DFT results

formula & space group & system & method & result & experiment \\
\hline
HfSiO₄ & No. 5 & - & DFT-PBE & ρ 3.189 g/cc; avg. NN distance rNN 1.708 Å; lattice constant a 5.855 Å; unit-cell parameter b 10.14 Å; length of lattice vector c 9.491 Å; angle between the a and c axes of the conventional cell 90.00 deg & HfSiO4 (zircon type (hafnon), I41/amd): density = 6.95 g/cm³ (synthetic) \\
La2Sc2Si3 & P-6m2 & - & DFT-PBEsol & ρ 3.817 g/cc; avg. NN distance rNN 2.677 Å; lattice constant a 4.477 Å; length of lattice vector c 11.33 Å; mean first-shell distance ⟨R⟩ for the Sc site 2.759 Å & - \\
orthorhombic FeTe₂ & - & - & DFT-PBEsol & ρ 8.451 g/cc; avg. NN distance rNN 2.515 Å; lattice constant a 5.175 Å; unit-cell parameter b 6.162 Å; length of lattice vector c 3.834 Å; average distance from the Te site to its 4 nearest neighbors 2.623 Å & density = 8.07 g/cm³ (marcasite, from X-ray cell), a = 5.26 Å (ε, oP6, on the paper's own axes) \\
willemite-II Si3N4 & I-43d & -0.5% biaxial strain in the (001) plane & DFT-PBEsol & ρ 3.481 g/cc; avg. NN distance rNN 1.744 Å; shortest Si–X distance (X in the first shell) 1.744 Å; maximum distance from Si to its first-shell neighbors 1.745 Å; strain component in the direction normal to (001) 0.549 % & unstrained Si3N4 (phase not stated): density = 3.184 g/cm³ \\
orthorhombic BaCl₂ & - & - & DFT-PBE & ρ 3.787 g/cc; avg. NN distance rNN 3.136 Å; lattice constant a 7.966 Å; unit-cell parameter b 4.815 Å; length of lattice vector c 9.523 Å; mean first-shell distance ⟨R⟩ for the Cl site 3.173 Å & density = 3.856 g/cm³ (297 K), a = 7.878, b = 4.731, c = 9.415 Å (diffraction, on the paper's own axes) \\
SnWS₂Se₂ & No. 156 & - & r²SCAN+D3(BJ) & ρ 6.780 g/cc; avg. NN distance rNN 2.559 Å; lattice constant a 3.429 Å; length of lattice vector c 25.23 Å; average distance from the W site to its 6 nearest neighbors 2.494 Å & - \\
Ge₂ZnO₃ & No. 99 & - & rev-vdW-DF2 & ρ 4.787 g/cc; avg. NN distance rNN 2.041 Å; lattice constant a 3.730 Å; length of lattice vector c 12.89 Å; average distance from the Ge site to its 4 nearest neighbors 2.108 Å & - \\
Mg₄IBr₇ & No. 8 & - & DFT (r2SCAN) & ρ 3.961 g/cc; avg. NN distance rNN 2.657 Å; lattice constant a 12.55 Å; unit-cell parameter b 7.885 Å; length of lattice vector c 9.019 Å; angle between the a and c axes of the conventional cell 132.6 deg & - \\
ZrMoGeSi₃ & No. 38 & - & DFT-PBEsol & ρ 6.321 g/cc; avg. NN distance rNN 2.690 Å; lattice constant a 4.642 Å; unit-cell parameter b 4.692 Å; length of lattice vector c 8.300 Å; average distance from the Zr site to its 10 nearest neighbors 2.731 Å & - \\
TiAlN₂ & No. 115 & - & DFT-PBEsol & ρ 3.793 g/cc; avg. NN distance rNN 1.929 Å; lattice constant a 3.170 Å; length of lattice vector c 4.483 Å; average distance from the Ti site to its 4 nearest neighbors 1.965 Å & - \\
Rb₄Br₃Cl & No. 229 & - & DFT-PBEsol & ρ 3.910 g/cc; avg. NN distance rNN 3.491 Å; lattice constant a 8.063 Å; average distance from the Rb site to its 8 nearest neighbors 3.491 Å & - \\
Ru4HfTaSi4 & P4/mmm & - & DFT (r2SCAN) & ρ 9.659 g/cc; avg. NN distance rNN 2.459 Å; lattice constant a 4.033 Å; length of lattice vector c 9.258 Å; average distance from the Ta site to its 18 nearest neighbors 3.106 Å & - \\
GeSb2Te4 & I-4m2 & - & DFT-PBEsol & ρ 6.377 g/cc; avg. NN distance rNN 2.969 Å; lattice constant a 6.017 Å; length of lattice vector c 11.89 Å; average distance from the Sb site to its 6 nearest neighbors 3.019 Å & GeSb2Te4 (stable, layered, R-3m): density = 6.467 g/cm³ (calculated from lattice parameters) \\
cubic perovskite BaZrO₃ & - & -1.2% uniaxial deformation along [001] & DFT-PBEsol & ρ 6.285 g/cc; avg. NN distance rNN 2.258 Å; shortest Zr–X distance (X in the first shell) 2.070 Å; maximum distance from Zr to its first-shell neighbors 2.101 Å; strain averaged over the two transverse directions 0.251 % & unstrained BaZrO3 (Pm-3m): density = 6.26 g/cm³ (pycnometry) \\
LiSbO2 & C2/c & - & DFT-PBEsol & ρ 4.414 g/cc; avg. NN distance rNN 1.983 Å; lattice constant a 6.996 Å; unit-cell parameter b 8.611 Å; length of lattice vector c 5.279 Å; angle between the a and c axes of the conventional cell 130.5 deg & - \\
fcc Ni & - & - & DFT-PBEsol & ρ 9.397 g/cc; avg. NN distance rNN 2.448 Å; lattice constant a 3.462 Å; average distance from the Ni site to its 12 nearest neighbors 2.448 Å & density = 8.902 g/cm³ (at STP), a = 3.517 Å (fcc) \\